Calculated properties

Crystal	Symmetry	System	Method	Result	measured
rhombohedral graphite (C)	-	-	rev-vdW-DF2	E − E(diamond structure) -41.20 meV atom⁻¹	-
orthorhombic Be2CdS2Se	No. 36	-	SCAN0	average volume per atom 18.0 A^3/atom	-
Sc3Zn2Ge	P-3m1	-	MS1	heat of formation -0.54 eV per atom	-
hexagonal TiNiSi	No. 186	-	HSE	average volume per atom 13.2 A^3/atom	TiNiSi (Pnma): volume = 13.19 Å³/atom (diffraction)
orthorhombic AlB3P2Sb2	No. 35	-	PET-MAD-S 1.6 (machine-learned potential)	heat of formation 0.14 eV per atom	-
tetragonal Hf4CoSi	No. 97	at the lattice parameters of Ta4CoSi	GGA-PBEsol	bulk resistivity × MFP, c direction 10.94 10⁻¹⁶ Ω m²	-
tetragonal TiNbMoZn	No. 99	ε_[001] = -2%, uniaxial	PET-OMat-S (machine-learned potential)	average volume per atom 16.2 A^3/atom	-
orthorhombic BiSbS3	No. 31	-	HSE06+D3(BJ)	calculated bandgap 1.77 eV	-